Calculated properties

1. D022 Al₃Ti (space group I4/mmm): EAM (force field) (remark: doubtful: it relaxed to a cell whose proportions differ from the given one's by over 8%) volume 17.1 Å³ per atom
2. GaAlP2 (space group P-4m2): AM05 volume 20.6 Å³ per atom
3. tetragonal Ru₂TaTi (space group P4/mmm): MACE-MPA-0 (machine-learned potential) volume 15.2 Å³ per atom
4. MgZnO2 (space group P3m1), -1% biaxial strain in the (0001) plane: PET-OMat-S (machine-learned potential) volume 12.2 Å³ per atom
5. hcp Ag, at 3 GPa: PET-OMat-S (machine-learned potential) volume 17.3 Å³ per atom [lab value: Ag (P63/mmc) at ambient pressure: volume 17.81 Å³/atom (diffraction)]
6. hexagonal ZnTe (space group P6₃mc): PET-OMAD-S+D3(BJ) (machine-learned potential) volume 27.0 Å³ per atom [lab value: volume 27.59 Å³/atom (diffraction)]
7. MgCdS2 (space group P3m1): LDA volume 23.0 Å³ per atom
8. tetragonal SnCuAg₂ (space group I4̄m2): PBE volume 17.9 Å³ per atom